Computed values

formula, space group, system, functional, remark, result, experiment
cubic MnFeCoGa, F-43m, -, r2SCAN meta-GGA, doubtful: it includes the strain energy of another functional's geometry, energy of formation -0.04 eV/atom, -
18R-ZnS, R3m, +0.5% biaxial strain in the (0001) plane, DFT (PBE), -, strain normal to the (0001) plane -0.299 %, -
monoclinic Ga3AlN4, Pm, (001) in-plane biaxial strain of -1.5%, GFN1-xTB (tight binding), -, "energy relative to the unstrained cell 3.642 meV/atom; mean in-plane stress, positive in tension -3.104 GPa", -
Si, Ia-3, -, PET-MAD-S 1.6 (machine-learned potential), without LO-TO splitting, top optical phonon 453 cm-1, "Si (diamond cubic, Fd-3m): highest zone-centre phonon 520 cm⁻¹ (single crystal, micro-Raman)"
trigonal Al4Se3S, P3m1, at the lattice parameters of Ga4Se3S, r2SCAN+D3(BJ), -, hole mass (harmonic mean over directions) 0.485 m_e, -
tetragonal BaCaZr2O6, P4/mmm, -, DFT-LDA, -, volume 13.9 Å³/atom, -
monoclinic YSc4N5, C2/m, (001) in-plane biaxial strain of -2%, r2SCAN meta-GGA, -, volume 11.8 Å³/atom, -
tetragonal Fe2CoMn, P4/mmm, -, PET-OMat-S (machine-learned potential), -, volume 11.3 Å³/atom, -
hexagonal SnGe, P6_3/mmc, -, DFT (PBE), -, volume 25.1 Å³/atom, -
Na2PtH6, Fm-3m, +3% biaxial strain in the (001) plane, DFT (PBEsol), -, static permittivity 7.6, -
rhombohedral NiCuAl2, R3m, at the lattice parameters of AgCuAl2, AM05, -, density of states within about 0.2 eV of the Fermi level 0.538 states/eV per atom, -
monoclinic Ga5P2As2Sb, Cm, (001) in-plane biaxial strain of +1%, DFT (PBEsol), -, longest distance from P to its first shell of neighbours 2.408 Å; strain normal to the (001) plane -0.720 %, -
Na2MnZnSb2, P-4m2, -, DFT (PBE), -, hole mass (harmonic mean over directions) 0.212 m_e; largest spin moment on one atom 3.801 μB, -
CuAu-I ordered InGaAs2, P-4m2, -1.5% biaxial strain in the (001) plane, DFT (PBE), without LO-TO splitting, top optical phonon 231 cm-1, -
ZrWN, Cm, -, PET-MAD-S 1.6 (machine-learned potential), -, lowest optical phonon at the zone centre (negative if imaginary) 90.44 cm⁻¹, -
hexagonal boron nitride, P-6m2, [11-20] axis strained uniaxially by +3%, GFN1-xTB (tight binding), without LO-TO splitting, top optical phonon 1219 cm-1, "unstrained BN (hexagonal, AA' stacking, P63/mmc): highest zone-centre phonon 1367 cm⁻¹ (infrared spectroscopy)"